YTaAg$_{3}$Ga$_{3}$ (P$\bar{4}$m2, tetragonal), (110) in-plane biaxial strain of +1.5%
functional: r²SCAN
volume: 18.7 Å³/atom

TiP (Fm$\bar{3}$m, cubic)
functional: PET-MAD-S 1.6 (machine-learned potential)
volume: 15.5 Å³/atom

CdZn$_{7}$S$_{6}$Te$_{2}$ (P3m1, trigonal), (11$\bar{2}$0) in-plane biaxial strain of +1.5%
functional: PBEsol
volume: 22.4 Å³/atom

Ga4P2AsSb (P-42m)
functional: PBE+D3(BJ)
volume: 23.4 Å³/atom

BaAl$_{2}$ZrO$_{6}$ (P2$_{1}$/m, monoclinic)
functional: MACE-MPA-0 (machine-learned potential)
volume: 14.7 Å³/atom

Hf$_{3}$TiO$_{8}$ (Pmm2, orthorhombic)
functional: MACE-MPA-0 (machine-learned potential)
volume: 11.1 Å³/atom

Li$_{4}$AsI (I4/mmm, tetragonal)
functional: PBE
volume: 22.7 Å³/atom

antiperovskite Fe$_{3}$GaC, moments aligned ferromagnetically
functional: PBEsol
volume: 10.3 Å³/atom

Sn (P63/mmc)
functional: PET-MAD-S 1.6 (machine-learned potential)
volume: 35.6 Å³/atom
measured: Sn (I41/amd): volume 27.05 Å³/atom (diffraction)

CdMnSeTe (R3m, rhombohedral)
functional: LDA
remark: not the ground state
volume: 28.2 Å³/atom

SrMg$_{2}$Bi$_{2}$ (P$\bar{3}$m1, trigonal), uniaxially strained by -1.2% along [11$\bar{2}$0]
functional: PBEsol
volume: 31.2 Å³/atom

θ-TaN (P$\bar{6}$m2, hexagonal), (0001) in-plane biaxial strain of +3%
functional: LDA
volume: 10.9 Å³/atom
measured: unstrained TaN (P-6m2): volume 10.78 Å³/atom (diffraction)

rock-salt GaAs (Fm$\bar{3}$m, cubic)
functional: GFN1-xTB (tight binding)
volume: 19.7 Å³/atom
measured: GaAs (F-43m): volume 22.59 Å³/atom (diffraction)

Sr$_{2}$BiNbO$_{6}$ (Pmm2, orthorhombic)
functional: MACE-MPA-0 (machine-learned potential)
volume: 17.5 Å³/atom

m-Li$_{2}$ZrO$_{3}$, (001) in-plane biaxial strain of -3%
functional: PBE
volume: 9.9 Å³/atom

CaTl$_{2}$Si$_{2}$ (P4mm, tetragonal)
functional: PBE
volume: 30.0 Å³/atom

TiMoS$_{4}$ (P$\bar{6}$m2, hexagonal)
functional: GFN1-xTB (tight binding)
remark: doubtful: it relaxed to a cell whose proportions differ from the given one's by over 8%
volume: 17.6 Å³/atom

Ta$_{2}$TiNbO$_{8}$ (Imm2, orthorhombic)
functional: PET-OMat-S (machine-learned potential)
volume: 11.8 Å³/atom

K$_{2}$NiO$_{2}$ (I4/mmm, tetragonal)
functional: PET-OMat-S (machine-learned potential)
volume: 20.6 Å³/atom
measured: volume 20.06 Å³/atom (diffraction)

galena (PbS) (Fm-3m)
functional: PBE
volume: 27.1 Å³/atom
measured: volume 26.06 Å³/atom (250 K, diffraction)

Ti3NbO8 (Immm)
functional: PBEsol
volume: 10.7 Å³/atom

NbHg (Pmma)
functional: r²SCAN
volume: 19.0 Å³/atom

HfTaPd$_{2}$Si$_{4}$ (Pm, monoclinic), (100) in-plane biaxial strain of +2%
functional: PBE
volume: 16.4 Å³/atom

In3Ga2P4As (R3m), -1.5% uniaxial strain along [0001]
functional: PBE
volume: 24.6 Å³/atom